Calculated properties

1. UFeS3 [Cmcm]: DFT-PBEsol mean density of states in a window of roughly ±0.2 eV centred on E_F 1.320 states/eV per atom, electron spin polarization in an energy window around E_F 87.02 %, largest single-site spin moment (m_max) 1.623 μB
2. Cu3Si2GeP6 [C2]: SevenNet-l3i5 (machine-learned potential) Voigt–Reuss–Hill shear modulus 27.56 GPa, isotropic Young's modulus in the Voigt–Reuss–Hill (VRH) scheme 74.95 GPa, polycrystalline Poisson's ratio ν (Hill average) 0.360, polycrystalline longitudinal elastic wave velocity v_l 5.744 km/s, shear sound speed (polycrystalline) 2.690 km/s, θ_D from elastic constants 341.8 K
3. ordered Cu2Al0.5In0.5S3 [Cm, No. 8], ε_[001] = +2%, uniaxial: HLE17 mean density of states in a window of roughly ±0.4 eV centred on E_F 0.578 states/eV per atom
4. SnTaMoS6 [P3m1, No. 156], under 4.5 GPa pressure: DFT (LDA) mean density of states in a window of roughly ±0.2 eV centred on E_F 0.326 states/eV per atom
5. WPd3 [Pm-3m, No. 221]: DFT-r2SCAN calculated bandgap 0.00 eV
6. Sr2LaFe3O9 [P-3m1, No. 164]: DFT-r2SCAN average volume per atom 11.4 Å3/atom
7. HfTaTi2O8 [C2/m, No. 12], +4.5% equibiaxial strain in (001), other strain components zero: DFT-PBEsol mean density of states in a window of roughly ±0.4 eV centred on E_F 0.496 states/eV per atom, electron spin polarization in an energy window around E_F 59.77 %, largest single-site spin moment (m_max) 0.417 μB, E_strained − E_unstrained 67.85 meV/atom, mean in-plane stress (negative in compression) 20.02 GPa
8. bcc Mo, -2.25% equibiaxial strain in (111): DFT-r2SCAN calculated bandgap 0.00 eV; vs measured: unstrained Mo (Im-3m): band gap = 0 eV (a metal, no gap)